zinc blende BP by PBE+D3 => compression modulus 166 GPa [experiment: bulk modulus = 173 GPa]
Mg3ZnSe4 (space group P-43m) by DFT (PBE) => compression modulus 48 GPa
Li3Ga (space group Fm-3m) by MACE-MPA-0 (machine-learned potential) => compression modulus 22 GPa
tetragonal Ba2 O9 Sr1 Zr3 (space group P4/mmm, tetragonal) by MACE-MPA-0 (machine-learned potential) => compression modulus 152 GPa
hexagonal Li8 O6 Sn1 (space group P6_3cm, hexagonal) by MACE-MPA-0+D3(BJ) (machine-learned potential) => compression modulus 82 GPa
diamond cubic Sn by DFT (LDA) => compression modulus 46 GPa [experiment: bulk modulus = 43 GPa (diamond cubic (alpha))]
hexagonal Cs5 Na1 Se3 (space group P-62m, hexagonal) by PET-OMAD-S (machine-learned potential) => compression modulus 11 GPa
trigonal Mo1 N2 Ti1 (space group P-3m1, trigonal) by PET-OMat-S (machine-learned potential) => compression modulus 299 GPa
K4Pd3AuPb4 (space group C222) by SevenNet-0 (machine-learned potential) => compression modulus 29 GPa
monoclinic Hf1 N6 W1 Zr4 (space group Pm, monoclinic) by MACE-MPA-0 (machine-learned potential) => compression modulus 266 GPa
orthorhombic Al2 As1 P1 (space group Pmn2_1, orthorhombic) by DFT (PBEsol) => compression modulus 79 GPa
cubic Ge1 O3 Sn1 (space group Pm-3m, cubic) by DFT (PBEsol) => compression modulus 169 GPa
gahnite (ZnAl2O4) by DFT (PBE) => compression modulus 189 GPa [experiment: bulk modulus = 201.7 GPa]
hexagonal Au1 Cu3 Sn4 (space group P-6m2, hexagonal) by PET-OMAD-S (machine-learned potential) => compression modulus 85 GPa
B1 GaN by GFN1-xTB (tight binding) => compression modulus 118 GPa [experiment: bulk modulus = 208 GPa (NaCl type, bulk material, high-pressure phase, high-pressure X-ray diffraction)]
orthorhombic Fe5 Pt1 (space group Cmmm, orthorhombic) by EAM (force field) => compression modulus 213 GPa
IrRu3Si4 (space group Pm) by MACE-MPA-0 (machine-learned potential) => compression modulus 214 GPa
tetragonal Al2 As3 Ga1 (space group I-4m2, tetragonal) by PET-MAD-S 1.6 (machine-learned potential) => compression modulus 67 GPa
YSc2AlN4 (space group I4/mmm) by PET-OMat-S (machine-learned potential) => compression modulus 185 GPa
monoclinic Cr7 W1 (space group P2/m, monoclinic) by PET-OMat-S (machine-learned potential) => compression modulus 211 GPa
trigonal Mn2 Ni1 O3 (space group P-3m1, trigonal) by DFT (PBE) => compression modulus 161 GPa
AgNiAl2 (space group P-6m2) by PET-OMat-S (machine-learned potential) => compression modulus 96 GPa
orthorhombic Cu2 S4 Ti1 Zn1 (space group Pmn2_1, orthorhombic) by MACE-MPA-0 (machine-learned potential) => compression modulus 69 GPa
tetragonal Co1 Ni2 Pd1 (space group I4/mmm, tetragonal) by SevenNet-0 (machine-learned potential) => compression modulus 198 GPa
tetragonal C2 Ge1 Pb3 (space group I-4m2, tetragonal) by PET-OMAD-S (machine-learned potential) => compression modulus 64 GPa
TiO2 (space group P42/mnm), on the lattice of SnO2 by DFT (PBEsol) (remark: doubtful) => compression modulus 97 GPa [experiment: unstrained TiO2 (rutile, P42/mnm): bulk modulus = 215.5 GPa (adiabatic, ultrasonic)]
alpha-Ge3N4 by MACE-MPA-0 (machine-learned potential) => compression modulus 161 GPa [experiment: bulk modulus = 178 GPa (α)]
trigonal Hg1 N1 P1 Si1 (space group P3m1, trigonal) by optB88-vdW => compression modulus 87 GPa
B32 LiZn by PET-OMAD-S (machine-learned potential) => compression modulus 47 GPa
rock-salt InN (space group Fm-3m) by optB88-vdW => compression modulus 155 GPa [experiment: bulk modulus = 170 GPa (rocksalt)]
hexagonal C1 Hf1 Ti1 W1 (space group P-6m2, hexagonal) by MACE-MPA-0 (machine-learned potential) => compression modulus 181 GPa
tetragonal Ca1 P1 S1 Y1 (space group P4/mmm, tetragonal) by DFT (PBEsol) => compression modulus 76 GPa